crystal, symmetry, measured, theory, result
orthorhombic In3PAs2, Pmm2, "In3PAs2 (alloy, F-43m): band gap = 0.7 eV (0 K, transmission edge and photoluminescence)", hybrid DFT (HSE06), calculated min. direct gap 0.663 eV
orthorhombic silicon disulfide, -, volume = 24.96 Å³/atom (diffraction), optB88-vdW, volume per atom 24.1 Å³ per atom